DFT results

Q: What does HSE06@PBE give for CdZnSe2 [No. 156]?
A: The calculated E_gap is 1.45 eV.
As measured, CdZnSe2 (alloy, F-43m) has a band gap of 2.1 eV (experimental value quoted from Adachi's 2009 compilation).

Task: estimate the GW (G₀W₀@PBEsol) result for Zn2SeTe [No. 156].
Answer: calculated E_gap 1.15 eV
As measured, ZnSe0.5Te0.5 (alloy, F-43m) has a band gap of 2.12 eV.